DFT results

ordered Mg<sub>0.5</sub>Zn<sub>0.5</sub>O (Pmn2<sub>1</sub>, no. 31), N-for-O substitution (next to 1 Mg and 3 Zn), 25% N doping, +1% biaxial strain in the (001) plane ({100} in the parent tetragonal cell); PBE (remark: doubtful: the moment doesn't fit the electron count, so bands are partly filled on this k-mesh); cell spin magnetic moment 0.656 μ_B; max. atomic spin moment m<sub>s</sub> 0.301 μ_B
BAs (boron arsenide), Al-for-B substitution in a sheet, 1-in-16 replacement; HSEsol (remark: doubtful: the step to a band edge, which was taken from another method's bands, may not hold here); theoretical widest band gap in the vicinity of the Fermi level 1.769 eV; theoretical energy separation between the highest filled and lowest empty states 1.769 eV
Al4P3As (Amm2), neutral Al-on-As antisite, under -1% of biaxial strain in the (001) plane, 32-atom cell; BLYP (remark: doubtful); cell spin magnetic moment 0.462 μ_B; max. atomic spin moment m<sub>s</sub> 0.141 μ_B
ordered Cd<sub>0.5</sub>Zn<sub>0.5</sub>Se (P3m1, no. 156), (11-20)-oriented surface, film 4.1 angstroms in thickness; PBEsol; EA 3.6 eV
Mn3Pd3Si2Ge (P-6); PBE (remark: doubtful: it includes the strain energy of another functional's geometry); enthalpy of mixing ΔH<sub>mix</sub> from the P-62m end members MnPdGe and MnPdSi -7.082 meV per atom
MoReS<sub>4</sub> (Cm, no. 8), sheet, number of layers: 1; optB86b-vdW; N(E) within ~0.2 eV of E<sub>F</sub> 0.506 states/eV per atom
ordered WSe<sub>0.25</sub>Te<sub>1.75</sub> (Cm, no. 8); r²SCAN+rVV10; unit-cell parameter a 28.91 Å; b-axis lattice constant 3.507 Å; c 6.074 Å
HfS<sub>2</sub> (hafnium disulfide), sheet; LDA; EA 5.4 eV
SnGeS<sub>3</sub> (P2<sub>1</sub>/c, no. 14), sheet, 2 layers thick; HSE06; theoretical smallest direct gap 2.347 eV [observed: bulk SnGeS3 (P21/c): band gap 2.23 eV]
ScGaAl<sub>2</sub>O<sub>6</sub> (R3, no. 146), neutral H interstitial, supercell of 40 atoms; PBEsol; largest host-atom relaxation distance 0.437 Å
TiSiO<sub>4</sub> (titanium orthosilicate) (C2, no. 5), B-for-Si substitution, 1-in-6 replacement; PBEsol; cell spin magnetic moment 1 μ_B; max. atomic spin moment m<sub>s</sub> 0.155 μ_B
W (tungsten), (001) film, approximately 14 Å thick, with Au on the outermost W sites; LDA; N(E) within ~0.2 eV of E<sub>F</sub> 0.695 states/eV per atom
AgFeAs (P4/nmm, no. 129), (001)-oriented surface, film 18.3 angstroms in thickness; PBEsol (remark: doubtful: it includes the strain energy of another functional's geometry); surface energy 0.8 J/m²
Al2GaSe2S (Cm); HSE06@PBE; theoretical VBM–CBM gap 1.9 eV
Sn<sub>2</sub>GeSe<sub>6</sub> (P-31m, no. 162), sheet, number of layers: 1; HSE06@PBE; EA 5.2 eV
ordered WGe<sub>0.5</sub>Si<sub>1.5</sub> (Amm2, no. 38); PET-OMAD-S (machine-learned potential); G<sub>H</sub> 161.3 GPa; Young's modulus E in the Hill approximation 384.4 GPa